Calculated properties

NiVO3 (P-1) / r2SCAN+U, with HSE06's ε∞ / low-frequency dielectric constant: 17.2
Rb2VO3 (Cmce) / r2SCAN+U, with HSE06's ε∞ / low-frequency dielectric constant: 7.3
Gd3ScO6 (Cmc21) / r2SCAN, with HSE06's ε∞ / low-frequency dielectric constant: 16.8
InAl2N3 (Cmc21) / r²SCAN / low-frequency dielectric constant: 9.7
iron(II) titanate (P-1) / r2SCAN+U, with HSE06's ε∞ / low-frequency dielectric constant: 20.4
AlGeO3 (P-31m) / r²SCAN / low-frequency dielectric constant: 7.9
bismuth zinc oxyborate (Pba2) / r²SCAN / low-frequency dielectric constant: 19.8; vs observed: static permittivity 18.5 (orthorhombic, single crystal, 298 K, component eps22, constant stress)
γ-dicalcium silicate / r²SCAN / low-frequency dielectric constant: 7.6
Na2LiTiF6 (P21/c) / r2SCAN+U, with HSE06's ε∞ / low-frequency dielectric constant: 8.0
ZnAlSbTe (R3m) / r2SCANh / low-frequency dielectric constant: 10.7
Y7ScO12 (C2/c) / r2SCAN0 / low-frequency dielectric constant: 12.2
Mg2Sn2AsP3 (C2) / r²SCAN / low-frequency dielectric constant: 11.0
zinc-blende gallium arsenide (F-43m) / r2SCANh / low-frequency dielectric constant: 12.7; vs observed: static permittivity 12.8 (300 K)
SrFeTeO6 (C2) / r2SCAN, with PBEsol+U's ε∞ / low-frequency dielectric constant: 15.6
calcium metavanadate (C2/m) / r²SCAN / low-frequency dielectric constant: 11.3; vs observed: static permittivity 10.2 (powder, microwave dielectric measurement)
Bi(N3)3 (P-1) / r2SCANh / low-frequency dielectric constant: 13.0